Calculations on Ti3C2F [P-4m2] with PET-OMat-S (machine-learned potential) (remark: without LO-TO splitting) yield a highest Γ-point phonon frequency of 574 cm-1.
With PET-MAD-S 1.6 (machine-learned potential), we obtain for CuNaSe [P4/nmm] (remark: without LO-TO splitting) a highest Γ-point phonon frequency of 184 cm-1.
Experiment gives unstrained ZnSe (zinc blende, F-43m) a highest zone-centre phonon of 205 cm⁻¹ (powder, 300 K, Raman scattering). With DFT (PBEsol), we obtain for wurtzite ZnSe [P63mc] (+1% uniaxial strain along [0001], other dimensions held) (remark: without LO-TO splitting) a highest Γ-point phonon frequency of 210 cm-1.
With DFT (PBEsol), we obtain for BaCa2PAs [P4mm] (remark: without LO-TO splitting) a highest Γ-point phonon frequency of 322 cm-1.
Calculations on hexagonal hafnium diboride (-3% uniaxial strain along [0001]) with PET-OMat-S (machine-learned potential) (remark: without LO-TO splitting) yield a highest Γ-point phonon frequency of 762 cm-1.
Calculations on Hg4Te3Se [P-43m] with Stillinger-Weber (force field) (remark: without LO-TO splitting) yield a highest Γ-point phonon frequency of 198 cm-1.
With GFN1-xTB (tight binding), we obtain for ordered W<sub>0.5</sub>Mo<sub>0.5</sub>S<sub>1.75</sub>Se<sub>0.25</sub> [Pm] (remark: without LO-TO splitting) a highest Γ-point phonon frequency of 430 cm-1.
Experiment gives ZnO (P63mc) a highest zone-centre phonon of 552 cm⁻¹ (the silent B1 mode, at 10 K, by inelastic neutron scattering, on a single crystal). With DFT-LDA, we obtain for B1 zinc monoxide (+1% biaxial strain in the (001) plane) (remark: without LO-TO splitting) a highest Γ-point phonon frequency of 289 cm-1.